Computed values

crystal, space group, case, method, remark, result, experimental value
SiGe5(100) surface, "I-4m2, #119", "slab thickness 8.0 Å, H-passivated", LDA, -, E_surf with the bulk solid and H2 molecules as reference states 0.145 J m-2, -
ordered CdS0.5Se0.5(11-20) surface, "R-3m, #166", 4.0 Å thick, LDA, doubtful: it includes the strain energy of another functional's geometry, surface energy 0.62 J m-2, -
Y3AlO6(010) surface, "Cm, #8", 5.2 Å thick, PBEsol, -, CBM depth below vacuum 2.03 eV, -
GeZrO4, P21/m, "(010) surface, 7.4 Å film", rigid-ion Morse (force field), -, surface energy 1.40 J m-2, -
Ga2AlN3, I-4m2, "neutral O interstitial, 30-atom cell", HSE06@PBE, -, theoretical largest Eg near the Fermi energy 3.529 eV; theoretical energy gap between occupied and unoccupied states 3.529 eV, "Ga2AlN3 (alloy, P63mc): band gap = 4.09 eV (film, photoluminescence peak)"
SnC(11-20) surface, "P3m1, #156", 7.2 Å thick, PBE, -, electron work function 4.20 eV, -
PdPt2Au2Ag, "Amm2, #38", -, PET-OMat-S (machine-learned potential), -, K0 163 GPa, -
Co3Ge2Se2, "R-3m, #166", -, PBE, doubtful: it includes the strain energy of another functional's geometry, E_f -0.07 eV/atom, -
YB6, "Pm-3m, #221", "neutral yttrium vacancy defect, 28-atom host supercell", LDA, -, D(E) averaged from about 0.4 eV below to about 0.4 eV above EF 0.063 states/eV per atom, -
zinc-blende CdSe, F-43m, "(110) surface, 8.8 Å film", WC, -, CBM depth below vacuum 4.44 eV, CdSe (P63mc): electron affinity = 4.95 eV (approximate value)
cubic perovskite BaZrO3, -, "bismuth on the zirconium site, site fraction 1/8", SCAN, -, theoretical largest Eg near the Fermi energy 1.486 eV; theoretical energy gap between occupied and unoccupied states 0.000 eV, "undoped BaZrO3 (perovskite, Pm-3m): band gap = 5.0 eV (powder, optical spectroscopy)"
Pb4S2SeTe, "R3m, #160", -, PET-OMAD-S (machine-learned potential), -, frequency of the lowest Γ-point optical mode (negative values denote imaginary frequencies) 34.03 cm⁻¹, -
Sn2SiGe3, P3m1, "neutral Sn interstitial, 24-atom cell, from the pure elements", PBE+D3(BJ), doubtful: it includes the strain energy of another functional's geometry, defect formation enthalpy ΔHf 2.49 eV, -
dhcp Al, P63/mmc, "(0001) surface, 7.1 Å film", SCAN, doubtful, electron work function 3.75 eV, "Al (α-Al, fcc, Fm-3m): work function = 4.28 eV"
ordered Hf0.5Zr0.5Cl4, "P2, #3", -, r²SCAN, doubtful: it includes the strain energy of another functional's geometry, alloy formation enthalpy from the P2/c parent compounds HfCl4 and ZrCl4 -0.034 meV per atom, -
Al3PAs2, "Imm2, #44", "neutral arsenic vacancy defect, 30-atom host supercell, chemical potentials taken from the elemental phases", PBE+D3, doubtful: it includes the strain energy of another functional's geometry, defect formation enthalpy ΔHf 4.23 eV, -
V4Co4Sn3Si, P-43m, -, PET-OMat-S (machine-learned potential), -, alloy formation enthalpy from the F-43m parent compounds VCoSi and VCoSn 28.66 meV per atom, -
NbMoS4, Cm, -, vdW-DF-C09, doubtful: it includes the strain energy of another functional's geometry, E_f -1.23 eV/atom, -
ordered Hf0.5Ti0.5Si2, "F222, #22", -, PET-OMat-S (machine-learned potential), -, volume per atom 15.3 Å3/atom, -
Sc2InN3, I4/mmm, -, PET-OMat-S+D3(BJ) (machine-learned potential), -, isotropic shear modulus μ (Hill approximation) 126.4 GPa; Hill-averaged Young's modulus 310.0 GPa, -
Ge2SiN4, P21/m, "(010) surface, 6.1 Å film", PBE, -, IP 6.17 eV, -
face-centered cubic Pd(111) surface, -, 13.4 Å thick, WC, -, electron work function 5.34 eV, work function = 5.55 eV ((111) face)
ordered PdGe0.5Si0.5(100) surface, "Pmma, #51", 7.3 Å thick, PET-OMat-S (machine-learned potential), -, surface energy 0.57 J m-2, -
Co2InSb(100) surface, "P2_1, #4", 4.9 Å thick, PBEsol, -, surface energy 0.85 J m-2, -